First-principles data

SevenNet-l3i5 (machine-learned potential) predicts that ordered NaIn0.5Al0.5 (space group F-43m, cubic) has an atomic volume of 23.6 Å^3/atom.
PBE gives YGa2Al3N6 (space group P3m1, trigonal) (+3% biaxial strain in the (11-20) plane, other dimensions held) a nearest-neighbor distance averaged over all atoms of 1.987 Å, a shortest Ga–neighbor distance in the first coordination shell of 2.013 Å and a maximum distance from Ga to its first-shell neighbors of 2.042 Å.
SevenNet-l3i5 (machine-learned potential) gives MgGeO3 (space group C2/m, monoclinic) (+1.5% biaxial strain in the (001) plane) an atomic volume of 10.7 Å^3/atom. Experiment gives unstrained MgGeO3 (C2/c) a volume of 10.88 Å³/atom (293 K, diffraction).
LDA predicts that MgBi2SnO6 (space group R3, rhombohedral) (remark: doubtful) has an orientationally averaged effective hole mass (harmonic average) of 2.224 m₀.
LDA gives ordered Mg0.5Zn0.5Cl2 (space group C2/m, monoclinic) (+3.6% biaxial strain in the (100) plane, other dimensions held) a calculated smallest valence-to-conduction band gap at the same k-point of 3.827 eV.
rev-vdW-DF2 predicts that W2NbCN2 (space group Cm, monoclinic) (Cm order with 67% unlike pairs) (remark: doubtful: it includes the strain energy of another functional's geometry) has a heat of formation of -0.51 eV/atom.
PBE predicts that GeHf5N8 (space group I-4, tetragonal) (+1% biaxial strain in the (001) plane) has an atomic volume of 13.5 Å^3/atom.
PBE gives AgBSi (space group P63/mmc) (at 7.5 GPa) a N(E) within ~0.2 eV of EF of 0.143 states/eV per atom.
r2SCAN+D3(BJ)-ATM predicts that Al2NP (space group R3m) has a bulk modulus of 125 GPa.
PBEsol predicts that Mn3GaN (space group P4/mmm, tetragonal) (-1.5% biaxial strain in the (001) plane) (remark: not the ground state) has a N(E) within ~0.4 eV of EF of 0.922 states/eV per atom, a largest local magnetic moment (spin contribution) of 1.341 Bohr magnetons, an energy difference ΔE with respect to the unstrained lattice of 7.521 meV per atom and an average in-plane stress (tensile positive) of -7.648 GPa. In the lab, unstrained Mn3GaN (cubic, Pm-3m) shows an ordered moment of 2.34 μB (for Mn, 4.2 K).
r²SCAN predicts that Zr3VC4 (space group Pm-3m, cubic) (+1% biaxial strain in the (110) plane) has a N(E) within ~0.2 eV of EF of 0.329 states/eV per atom, an energy difference ΔE with respect to the unstrained lattice of 3.919 meV per atom and an average in-plane stress (tensile positive) of 5.128 GPa.
MACE-MPA-0 (machine-learned potential) gives MgZnSn2O6 (space group R3, rhombohedral) (+2.4% biaxial strain in the (0001) plane) an energy difference ΔE with respect to the unstrained lattice of 13.46 meV per atom and an average in-plane stress (tensile positive) of 7.451 GPa.
r²SCAN predicts that ScGaAl2N4 (space group Pm, monoclinic) has an electron effective mass of 0.32 m₀.
PBEsol gives hexagonal MoP (-3% biaxial strain in the (0001) plane) an εzz (z normal to the (0001) plane) of 2.105 %.
HSE06@PBE gives tetragonal Zn3P2 a calculated smallest valence-to-conduction band gap at the same k-point of 1.006 eV. As measured, it has a band gap of 1.5 eV.
PBE gives ordered Hf0.75Zr0.25O2 (space group Amm2, orthorhombic) (+3.6% shear strain between [010] and [100]) a calculated smallest valence-to-conduction band gap at the same k-point of 4.325 eV.